Computed values

LAK predicts that a sheet of AsSbSTe2 has a conduction-band effective mass of 0.11 m_e.

PBE+D4 predicts that RbNaBi2O4 (space group C2) (remark: doubtful: it relaxed to a cell whose proportions differ from the given one's by over 8%) has a formation energy from the elements of -1.30 eV atom⁻¹.

Measurements on SnO (P4/nmm) find a band gap of 0.7 eV. GGA-PBE predicts that α-SnO has a calculated band gap of 0.00 eV.

GGA-PBE predicts that MoRh (space group R-3m) (+1% biaxial strain in the (0001) plane) has a mean atomic volume of 15.1 Å³ per atom.

GLLB-SC predicts that rhombohedral AlIn3O6 (space group R3) has a calculated band gap of 3.53 eV.

rVV10 gives monoclinic MnZnCl2Br2 (space group C2/m) (on the lattice of MnNiCl2Br2) a maximum local spin moment of 4.309 μB.

r²SCAN gives Pb2HfZrO6 (space group P4/mmm) (remark: doubtful) a hole effective mass m_h* harmonically averaged over directions of 0.483 m_e.

r²SCAN gives PbSnPF (space group Amm2) an electronic density of states near the Fermi level (within about 0.2 eV) of 0.193 states/eV per atom and an avg. Fermi velocity v_F of 5.323 10⁵ m/s.